First-principles data

Experimentally, GaAl2N3 (alloy, P63mc) has a band gap of 4.87 eV (film, optical transmittance and reflectance). When GaAl$_2$N$_3$ (Imm2) (+1.5% [001] uniaxial strain, lateral dimensions fixed) is calculated with hybrid DFT (HSE06), the calculated energy gap is 4.45 eV. We ran DFT (r2SCAN) on Y$_2$H$_2$SeS$_3$ (Pm) and found that its calculated direct band gap is 2.682 eV. When LaYAg$_2$ (Fm$\bar{3}$m) is calculated with PET-OMat-S (machine-learned potential), the volume per atom is 26.3 Å³/atom. When rock-salt TiC (uniaxial [110] strain of +1%) is calculated with WC, the D(E) averaged from about 0.2 eV below to about 0.2 eV above E$_F$ is 0.153 states/eV per atom and the mean Fermi velocity ⟨v$_F$⟩ is 5.510 10⁵ m/s.